{"compound": "NaZn3GaTeSe4", "space_group": "P212121", "method": "r2SCAN+rVV10", "average volume per atom [Å^3/atom]": 23.5}
{"compound": "Sr₃SnSe₃S", "space_group": "#160", "method": "r2SCAN+rVV10", "average volume per atom [Å^3/atom]": 29.2}
{"compound": "B₃AsP₂", "space_group": "#9", "method": "r²SCAN", "average volume per atom [Å^3/atom]": 12.3}
{"compound": "BaSr(O2)2", "space_group": "C2/m", "method": "r2SCAN+rVV10", "average volume per atom [Å^3/atom]": 15.0}
{"compound": "Ru₂HfSi", "space_group": "#225", "method": "r²SCAN", "average volume per atom [Å^3/atom]": 14.5}
{"compound": "Cs₃Ge₉Si₁₄", "space_group": "#200", "method": "r²SCAN", "average volume per atom [Å^3/atom]": 22.7}
{"compound": "Li₂SrS₂", "space_group": "#62", "method": "r²SCAN", "average volume per atom [Å^3/atom]": 19.2}
{"compound": "MnTi₇O₁₆", "space_group": "#10", "method": "r²SCAN", "average volume per atom [Å^3/atom]": 10.2}
{"compound": "Mo₄InB₄", "space_group": "#71", "method": "r²SCAN", "average volume per atom [Å^3/atom]": 11.9}
{"compound": "ScHf2IrGeAs", "space_group": "Pmmn", "method": "r²SCAN", "average volume per atom [Å^3/atom]": 19.2}
{"compound": "Ge₂NbN₄", "space_group": "#194", "method": "r²SCAN", "average volume per atom [Å^3/atom]": 11.8}
{"compound": "Cd₂Sn₂TeI₆", "space_group": "#164", "method": "r2SCAN+rVV10", "average volume per atom [Å^3/atom]": 36.5}
{"compound": "MgVO₃", "space_group": "#2", "method": "r²SCAN", "average volume per atom [Å^3/atom]": 10.0, "lab value": "MgVO3 (Cmmm): volume 13.88 Å³/atom (diffraction)"}
{"compound": "Hf3N4", "space_group": "R-3m", "method": "r²SCAN", "average volume per atom [Å^3/atom]": 13.5, "lab value": "Hf3N4 (I-43d): volume 10.75 Å³/atom (diffraction)"}
{"compound": "Mg₂Sc₇InTiTe₁₄Se₂", "space_group": "#160", "method": "r²SCAN", "average volume per atom [Å^3/atom]": 31.0}
{"compound": "scandium monogermanide", "space_group": "#63", "method": "r²SCAN", "average volume per atom [Å^3/atom]": 19.1}
{"compound": "CsCa₃O", "space_group": "#38", "method": "r²SCAN", "average volume per atom [Å^3/atom]": 44.9}
{"compound": "CdCm₂Se₄", "space_group": "#227", "method": "r2SCAN+rVV10", "average volume per atom [Å^3/atom]": 29.7}
{"compound": "TaNb3In10", "space_group": "Amm2", "method": "r²SCAN", "average volume per atom [Å^3/atom]": 21.6}
{"compound": "HgZn₂Be₂S₅", "space_group": "#5", "method": "r2SCAN+rVV10", "average volume per atom [Å^3/atom]": 18.1}
{"compound": "Au₂Al₃Ge", "space_group": "#160", "method": "r²SCAN", "average volume per atom [Å^3/atom]": 18.3}
{"compound": "chalcopyrite MgGeSb₂", "method": "r2SCAN+rVV10", "average volume per atom [Å^3/atom]": 31.0}
{"compound": "ZnNiP2S6", "space_group": "P21/c", "method": "r2SCAN+rVV10", "average volume per atom [Å^3/atom]": 19.4}
{"compound": "Y₃InN", "space_group": "#221", "method": "r²SCAN", "average volume per atom [Å^3/atom]": 22.2}
{"compound": "Sc8Hf6N9", "space_group": "R-3m", "method": "r²SCAN", "average volume per atom [Å^3/atom]": 13.8}
{"compound": "Mg3Ni2", "space_group": "P4132", "method": "r²SCAN", "average volume per atom [Å^3/atom]": 15.3}
{"compound": "MgNiTe", "space_group": "#216", "method": "r2SCAN+rVV10", "average volume per atom [Å^3/atom]": 18.3}
{"compound": "Mn2IrB2", "space_group": "Cmmm", "method": "r²SCAN", "average volume per atom [Å^3/atom]": 9.9}
{"compound": "IrN2", "space_group": "P21/c", "method": "r2SCAN+rVV10", "average volume per atom [Å^3/atom]": 9.1}
{"compound": "CsMg₄SbTe₃", "space_group": "#164", "method": "optB86b-vdW", "average volume per atom [Å^3/atom]": 35.0}
{"compound": "Ba₄Ge₅Si₃O₂₀", "space_group": "#1", "method": "HSE06", "average volume per atom [Å^3/atom]": 16.2}
{"compound": "Bi₃Se₃S", "space_group": "#11", "method": "r2SCAN+rVV10", "average volume per atom [Å^3/atom]": 28.4}